PNO (space group Cc)
functional: HSE06+BSE
binding energy of the lowest direct exciton: 1.488 eV
energy of the lowest bright exciton: 6.027 eV
refractive index at 589 nm with excitons: 1.855

pseudobrookite Sc₂TiO₅
functional: HSE06+BSE
binding energy of the lowest direct exciton: 0.902 eV
energy of the lowest bright exciton: 4.156 eV
refractive index at 589 nm with excitons: 2.185

KClF6 (space group R-3), +2.25% uniaxial strain along [11-20]
functional: HSE06+BSE
binding energy of the lowest direct exciton: 2.803 eV
energy of the lowest bright exciton: 2.499 eV

AlNbO₄ (space group P2/c), -2% (100) biaxial strain
functional: G0W0+BSE
binding energy of the lowest direct exciton: 0.669 eV
energy of the lowest bright exciton: 4.620 eV
refractive index at 589 nm with excitons: 2.276

CdCN₂ (space group R3̄m), biaxially strained by +3% in the (112̄0) plane, cell otherwise fixed
functional: HSE06+BSE
binding energy of the lowest direct exciton: 0.424 eV
refractive index at 589 nm with excitons: 2.169

HfThCl8 (space group I-4m2)
functional: HSE06+BSE
remark: doubtful
binding energy of the lowest direct exciton: 1.028 eV
energy of the lowest bright exciton: 4.003 eV
refractive index at 589 nm with excitons: 2.107

K₂AlH₅ (space group P4/mmm)
functional: G0W0+BSE
binding energy of the lowest direct exciton: 0.882 eV
refractive index at 589 nm with excitons: 1.740

CaNb₂O₆ (space group C2/m), cell parameters taken from SrNb₂O₆
functional: HSE06+BSE
binding energy of the lowest direct exciton: 1.377 eV
energy of the lowest bright exciton: 4.469 eV
refractive index at 589 nm with excitons: 2.054
experiment: unstrained CaNb2O6 (fersmite, Pbcn): refractive index 2.18 (single crystal, greatest principal value)

CaAgAsO₄ (space group Cmcm)
functional: HSE06+BSE
binding energy of the lowest direct exciton: 0.719 eV
refractive index at 589 nm with excitons: 1.926

CsZnTlH₄ (space group I4mm)
functional: HSE06+BSE
binding energy of the lowest direct exciton: 0.393 eV
energy of the lowest bright exciton: 2.703 eV
refractive index at 589 nm with excitons: 3.003

Y₂SiMoO₈ (space group I4̄), cell parameters taken from Y₂GeMoO₈
functional: HSE06+BSE
binding energy of the lowest direct exciton: 0.989 eV
energy of the lowest bright exciton: 2.911 eV
refractive index at 589 nm with excitons: 2.114

TiN₂O₆F₂ (space group P3̄)
functional: HSE06+BSE
binding energy of the lowest direct exciton: 1.344 eV
energy of the lowest bright exciton: 3.098 eV
refractive index at 589 nm with excitons: 2.089

SrCa2O3 (space group Immm)
functional: HSE06+BSE
binding energy of the lowest direct exciton: 0.654 eV
energy of the lowest bright exciton: 3.517 eV
refractive index at 589 nm with excitons: 2.005

BeS (space group P-3m1), on the lattice of BeSe
functional: HSE06+BSE
binding energy of the lowest direct exciton: 0.849 eV
energy of the lowest bright exciton: 4.936 eV
refractive index at 589 nm with excitons: 2.227

BaMg₂O₃ (space group Immm), -0.8% (100) biaxial strain
functional: HSE06+BSE
binding energy of the lowest direct exciton: 0.514 eV
refractive index at 589 nm with excitons: 2.017

AlS (space group P6₃/mmc)
functional: HSE06+BSE
binding energy of the lowest direct exciton: 0.459 eV
energy of the lowest bright exciton: 2.801 eV
refractive index at 589 nm with excitons: 2.737

MgSiO3 post-perovskite (space group Cmcm)
functional: HSE06+BSE
binding energy of the lowest direct exciton: 0.512 eV
energy of the lowest bright exciton: 6.675 eV
refractive index at 589 nm with excitons: 1.814
experiment: MgSiO3 (enstatite (orthorhombic)): refractive index 1.65 (at 589 nm, single value)

LiSiNO (space group R3m)
functional: HSE06+BSE
binding energy of the lowest direct exciton: 0.758 eV
energy of the lowest bright exciton: 5.551 eV
refractive index at 589 nm with excitons: 1.899

Sc₂Hf₂O₇ (space group C2/m)
functional: HSE06+BSE
binding energy of the lowest direct exciton: 0.963 eV
energy of the lowest bright exciton: 5.446 eV
refractive index at 589 nm with excitons: 2.053

KGaF₄ (space group P4/mmm)
functional: HSE06+BSE
binding energy of the lowest direct exciton: 1.885 eV
energy of the lowest bright exciton: 6.216 eV
refractive index at 589 nm with excitons: 1.477

LiMgBO₃ (space group P1̄)
functional: HSE06+BSE
binding energy of the lowest direct exciton: 0.976 eV
refractive index at 589 nm with excitons: 1.706

vacancy-ordered double perovskite Cs₂PbCl₆ (space group Fm3̄m), cell parameters taken from Cs₂GeCl₆
functional: evGW+BSE
binding energy of the lowest direct exciton: 1.280 eV
energy of the lowest bright exciton: 3.349 eV
refractive index at 589 nm with excitons: 1.799

PbCl2 (space group P21/m), +1.5% biaxial strain in the (100) plane
functional: HSE06+BSE
binding energy of the lowest direct exciton: 0.602 eV
refractive index at 589 nm with excitons: 2.366
experiment: unstrained PbCl2 (Pnma): refractive index 2.199 (298 K)

GeF₄ (space group I4̄3m)
functional: HSE06+BSE
binding energy of the lowest direct exciton: 3.960 eV
energy of the lowest bright exciton: 5.190 eV
refractive index at 589 nm with excitons: 1.404

KRbO₂ (space group Imm2)
functional: HSE06+BSE
binding energy of the lowest direct exciton: 2.066 eV

Na₂Hf₂O₅ (space group C2/m), under uniaxial strain of +1.5% in the [100] direction
functional: HSE06+BSE
binding energy of the lowest direct exciton: 0.717 eV
energy of the lowest bright exciton: 4.339 eV
refractive index at 589 nm with excitons: 1.825

LiCN (space group R3m)
functional: G0W0+BSE
binding energy of the lowest direct exciton: 2.618 eV
energy of the lowest bright exciton: 6.350 eV
refractive index at 589 nm with excitons: 1.526

Mg₂SiO₄ (space group P3̄m1), +3% (0001) biaxial strain
functional: HSE06+BSE
binding energy of the lowest direct exciton: 0.734 eV
refractive index at 589 nm with excitons: 1.719
experiment: unstrained Mg2SiO4 (forsterite, Pnma): refractive index 1.66 (at 589 nm)

Sr₂ZnO₃ (space group Immm), cell parameters taken from Ca₂ZnO₃
functional: G0W0+BSE
binding energy of the lowest direct exciton: 0.629 eV
refractive index at 589 nm with excitons: 2.056

BaCO₃ (space group R3m), -0.5% (0001) biaxial strain
functional: HSE06+BSE
binding energy of the lowest direct exciton: 2.091 eV
refractive index at 589 nm with excitons: 1.784
experiment: unstrained BaCO3 (witherite, Pnma): refractive index 1.6 (powder, pigment, direction-averaged)

anatase TiO2 (space group I41/amd)
functional: HSE06+BSE
binding energy of the lowest direct exciton: 0.357 eV
energy of the lowest bright exciton: 3.620 eV
refractive index at 589 nm with excitons: 2.577
experiment: refractive index 2.55 (anatase, visible); TiO2 (I41/amd): exciton binding 0.18 eV (for the direct exciton, relative to the direct gap, at 20 K, by photoemission and ellipsometry, on an n-doped single crystal)

CsH₂I (space group Pmmn)
functional: G0W0+BSE
binding energy of the lowest direct exciton: 1.087 eV
energy of the lowest bright exciton: 5.467 eV
refractive index at 589 nm with excitons: 1.782